With vdW-DF3-opt1, we obtain for Pt6Y2Si(001) (space group C2/m, #12) (slab thickness = 11.7 Å) (remark: doubtful: it includes the strain energy of another functional's geometry) a surface energy of 1.2 J/m².
With DFT-HSE06, we obtain for SnAg2RaS4 (space group I222, #23) a lattice constant a of 6.825 Å, a lattice constant b of 7.418 Å, a lattice constant c of 8.421 Å, a density of 5.365 g/cm³, a mean distance to the nearest neighbour of 2.538 Å and a shortest distance between two atoms of 2.401 Å.
With DFT-r2SCAN, we obtain for La3Cu (space group Imm2) a density of states within about 0.4 eV of the Fermi level of 1.168 states/eV per atom.
With mBEEF, we obtain for Sr substituting for La in tetragonal LaVO4 (space group I41/amd) (1 in 6) a calculated widest gap near the Fermi level of 3.439 eV and a calculated gap between filled and empty levels of 0.000 eV. Measurements on undoped LaVO4 (monoclinic monazite, P21/c) find a band gap of 3.4 eV (powder, 300 K, diffuse reflectance).
Calculations on Al4AuAg3S2Te6 (space group P1, #1) with DFT-r2SCAN (remark: doubtful: it includes the strain energy of another functional's geometry) yield an energy of formation of -0.5 eV per atom.
With MACE-MPA-0 (machine-learned potential), we obtain for AgIn4Bi (space group Pm) a shear modulus (Hill average) of 5.73 GPa, a Young's modulus (Hill average) of 16.36 GPa and a Poisson's ratio (Hill average) of 0.426.
With DFT-PBEsol, we obtain for Ni2V5Nb (space group P-4m2, #115) a density of states within about 0.4 eV of the Fermi level of 1.309 states/eV per atom, a shear modulus (Hill average) of 96.41 GPa, a Young's modulus (Hill average) of 251.1 GPa, a highest zone-centre vibration of the computed cell of 341.5 cm⁻¹, an energy of mixing from V3Ni and Nb3Ni in the Pm-3n structure of 31.83 meV/atom and a Poisson's ratio (Hill average) of 0.302.
Calculations on 9R-barium metasilicate with DFT-r2SCAN yield a shear modulus (Hill average) of 95.61 GPa, a Young's modulus (Hill average) of 236.5 GPa, an elastic constant C11 of 277.0 GPa, an elastic constant C12 of 100.5 GPa, an elastic constant C13 of 44.18 GPa and an elastic constant C33 of 424.2 GPa.
With DFT-PBEsol, we obtain for Zn2GeSiAs4 (space group P1, #1) a calculated band gap of 0.0 eV.
Calculations on the (110) surface of HfNH (space group F-43m) (10.4 Å film) with DFT-r2SCAN yield an electron affinity of 2.4 eV.
With DFT-r2SCAN, we obtain for a Cs_Ba center in Cr2Ba3S6 (space group R-3c, #167) (substituted fraction x = 1/12) (remark: not the ground state) a calculated widest gap near the Fermi level of 1.071 eV and a calculated gap between filled and empty levels of 0.025 eV.
With DFT-r2SCAN, we obtain for a neutral O_i center in Al3AgAu4Ca2 (space group P-4m2, #115) (periodic cell with 30 atoms) a largest shift of a host atom of 0.623 Å.